DFT results

SevenNet-l3i5 (machine-learned potential) gives tetragonal LaTeF (P4/nmm) a volume of 23.9 Å³/atom.

HSE06 gives tetragonal LiAgIn₂Se₄ (I4̄) a calculated smallest direct gap of 1.800 eV and a hole mass (harmonic mean over directions) of 0.491 m_e.

PBEsol+D3 gives Ca5Bi2O2 (P4/mmm) (+3.6% biaxial strain in the (001) plane) a volume of 24.4 Å³/atom.

PBEsol gives YZrSbO6 (P-31m) (remark: doubtful) a hole mass (harmonic mean over directions) of 2.299 m_e.

PBEsol predicts that trigonal ordered Hg₀.₇₅Zn₀.₂₅S₀.₅Se₀.₅ (P3m1) (remark: without LO-TO splitting) has a top optical phonon of 274 cm-1.

HSE06 predicts that monoclinic SnBiSbTe₄ (P2₁/m) (using the GeBiSbTe₄ cell parameters) has a calculated band gap of 0.54 eV.

rev-vdW-DF2 predicts that MoSn2S2Se4 (P3m1) (at 3 GPa) has a density of states within about 0.2 eV of the Fermi level of 0.212 states/eV per atom.

rMGGAC gives Ag2IrBr6 (Fm-3m) a density of states within about 0.2 eV of the Fermi level of 0.782 states/eV per atom.

MACE-MPA-0 (machine-learned potential) predicts that tetragonal ordered MgSn₀.₅Ge₀.₅P₂ (I4̄) (remark: without LO-TO splitting) has a top optical phonon of 345 cm-1.

PBEsol predicts that Zn2SeTe (Cm) has a mean electron mass of 0.09 m_e.

HSE06 predicts that rhombohedral BaP₂HfO₆ (R3̄) has a calculated band gap of 3.83 eV.

EAM (force field) gives monoclinic Co₂Pd₅Ni₅ (C2/m) a lowest optical phonon at the zone centre (negative if imaginary) of 103.3 cm⁻¹.

HSE06+D3 predicts that orthorhombic AuC₆F₅ (Cmcm) has a mean electron mass of 0.94 m_e.

PBEsol gives orthorhombic V₂Ir₅Mn (Amm2) (using the Ta₂Ir₅Mn cell parameters) a density of states within about 0.2 eV of the Fermi level of 0.711 states/eV per atom, a spin polarisation near the Fermi level of -26.37 % and a largest spin moment on one atom of 2.469 μB.

r2SCAN predicts that scheelite-type BaWO4 (I41/a) (+2.25% shear strain between [001] and [110]) has an energy relative to the unstrained cell of 0.783 meV/atom and a shear stress of 0.639 GPa.

MACE-MPA-0 (machine-learned potential) predicts that R-phase NiTi (P3̄) (-1% [0001] uniaxial strain) has an energy relative to the unstrained cell of 0.412 meV/atom and a uniaxial stress, positive in tension of -0.980 GPa.

When unstrained TiPt (Pm-3m) is measured, the volume is 16.26 Å³/atom (diffraction). PBEsol gives B19 TiPt (Pmma) (+4.5% uniaxial strain along [010]) a volume of 15.4 Å³/atom.

SevenNet-l3i5 (machine-learned potential) gives trigonal Sb₆SeTe₈ (P3m1) (remark: doubtful: it includes the strain energy of another functional's geometry) an energy of formation of -0.14 eV/atom.

As measured, unstrained PtAl (P213) has a band gap of 0 eV (a metal, no gap). HSEsol gives B20 PtAl (P213) (+1.5% uniaxial strain along [110]) a calculated band gap of 0.00 eV.

PET-OMAD-S (machine-learned potential) gives PtNb2S6 (P-1) (Cm order) (remark: doubtful: it includes the strain energy of another functional's geometry) an energy relative to the C2/m order of -0.002 meV/atom.

LDA predicts that orthorhombic ordered Cd₀.₆Hg₀.₄Te (Imm2) (remark: doubtful: it includes the strain energy of another functional's geometry) has an energy of formation of -0.23 eV/atom.

PET-OMat-S (machine-learned potential) gives tetragonal La₂Zn₅Ga₃ (P4̄m2) a bulk modulus of 68 GPa.

PBEsol gives tetragonal MnFe₂PtNi₄ (P4/mmm) a lowest optical phonon at the zone centre (negative if imaginary) of 128.1 cm⁻¹.

HSE12s gives orthorhombic TiNbRu₂Co₂ (Imm2) a density of states within about 0.2 eV of the Fermi level of 0.669 states/eV per atom.